Calculated properties

Within DFT (r2SCAN), NiCrO$_4$ (nickel(II) chromate) (space group Cmcm) is found to have a volume of 11.4 Å³/atom. In the lab, it shows a volume of 11.51 Å³/atom (diffraction). Within DFT-PBE, SrZrPt$_4$ (space group F$\bar{4}$3m) ((110) biaxial strain, ε = +1.5%) is found to have a calculated electronic band gap of 0.00 eV.